Simulation summary

C19H16FeOS in P1 by r2SCAN+rVV10 → cell volume per atom 9 Å3/atom
CsSrBr$_{2}$Cl in P4/mbm by r2SCAN+rVV10 → cell volume per atom 39 Å3/atom
barium borophosphate in P3$_{2}$21 by r²SCAN → cell volume per atom 13 Å3/atom; vs observed: volume 12.75 Å³/atom (diffraction)
LuAuSi in P$\bar{6}$m2 by r²SCAN → cell volume per atom 19 Å3/atom; vs observed: volume 18.79 Å³/atom (diffraction)
Ca$_{3}$Pd$_{7}$Al$_{2}$ in R$\bar{3}$m by r²SCAN → cell volume per atom 18 Å3/atom
CoGeTe in Pbca by r²SCAN → cell volume per atom 18 Å3/atom
BaRhPtBi$_{2}$ in P2$_{1}$/m by r2SCAN+rVV10 → cell volume per atom 25 Å3/atom
YbAu$_{2}$ in I4/mmm by r²SCAN → cell volume per atom 21 Å3/atom; vs observed: volume 19.53 Å³/atom (diffraction)
Y$_{3}$ScAg$_{4}$ in P4/mmm by r²SCAN → cell volume per atom 23 Å3/atom
RbBiSeS in R3m by r2SCAN+rVV10 → cell volume per atom 30 Å3/atom
Sr$_{16}$V$_{12}$O$_{39}$ in P1 by r2SCAN+U → cell volume per atom 12 Å3/atom
Ca$_{2}$Zn$_{6}$Sn$_{3}$ in P$\bar{6}$2m by r²SCAN → cell volume per atom 22 Å3/atom